Calculated properties

crystal	symmetry	case	experiment	theory	remark	result
ZrP2S6	Fdd2	+1.2% biaxial strain in the (100) plane	-	PET-MAD-S 1.6 (machine-learned potential)	-	elastic strain energy 0.910 meV per atom; average in-plane stress (σ_xx + σ_yy)/2 (tensile > 0) 0.435 GPa
monoclinic Mn-Pt-Pd compound Mn5Pt2Pd3	P2/m, #10	-	-	DFT (PBEsol)	-	DOS within ~0.2 eV of E_F 0.432 states/eV per atom; spin polarization near the Fermi level -35.19 %; highest spin magnetic moment among all atomic sites 3.806 μB
hexagonal Nb3Al3C5 (niobium aluminum carbide)	P6_3/mmc, #194	-	-	SevenNet-0 (machine-learned potential)	-	V/N 11.6 A^3/atom
rhombohedral Mn2FeTe3 (manganese iron telluride)	R32, #155	biaxially strained by -1.5% in the (0001) plane	-	DFT-LDA	-	net spin moment 1.54 μB/atom
monoclinic Y2Sc2AlN5 (yttrium scandium aluminum nitride)	Cm, #8	-3.6% uniaxial deformation along [100], cell otherwise fixed	-	PET-MAD-S 1.6+D3(BJ) (machine-learned potential)	-	elastic strain energy 19.43 meV per atom; tension-positive uniaxial stress -15.00 GPa
rhombohedral Al2Se3 (aluminum selenide)	R-3c, #167	with the lattice vectors of Al2S3	-	DFT (PBE)	-	hole effective mass (harmonic mean over directions) 0.453 m_0
rhombohedral ordered Zr0.75Ti0.25Zn2	R3m, #160	under uniaxial strain of +0.75% in the [0001] direction	-	r2SCAN meta-GGA	-	DOS within ~0.4 eV of E_F 0.968 states/eV per atom; elastic strain energy 0.355 meV per atom; tension-positive uniaxial stress 1.128 GPa
Y2Sc3N5	R-3m	-	-	DFT-LDA	-	formation energy from the elements -2.18 eV/atom
rhombohedral ordered Hf0.5Zr0.5W0.5Mo1.5	R3m, #160	-	-	DFT (PBE)	-	calculated E_g 0.00 eV
rhombohedral S1 Sb2 Te2	R3m, #160	-	-	DFT-LDA	-	calculated E_g (direct) 0.448 eV
h-BN	P6_3/mmc, #194	-2.4% uniaxial deformation along [1-100], cell otherwise fixed	unstrained BN (h-BN, P63/mmc): band gap = 5.9 eV (approximate)	HSEsol	-	calculated E_g 4.86 eV
rhombohedral WZr4C5 (tungsten zirconium carbide)	R-3m, #166	-	-	DFT (PBE)	-	calculated E_g 0.00 eV
ζ-Nb2O5	-	under uniaxial strain of +1.6% in the [010] direction	unstrained Nb2O5 (C2/c): volume = 11.91 Å³/atom (diffraction)	PET-OMat-S+D3(BJ) (machine-learned potential)	-	V/N 12.5 A^3/atom
tetragonal BaCu2O2 (barium copper oxide)	I4_1/amd, #141	biaxially strained by -4.5% in the (100) plane	-	PW91	-	electron band mass 0.33 m_0
tetragonal Au2 S4 Si1 Zn1	I-42m, #121	pressurized to 6 GPa	-	r2SCAN meta-GGA	-	V/N 19.1 A^3/atom
rhombohedral YAlO3 (yttrium aluminum oxide)	R32, #155	-	-	DFT (PBE)	doubtful	hole effective mass (harmonic mean over directions) 1.732 m_0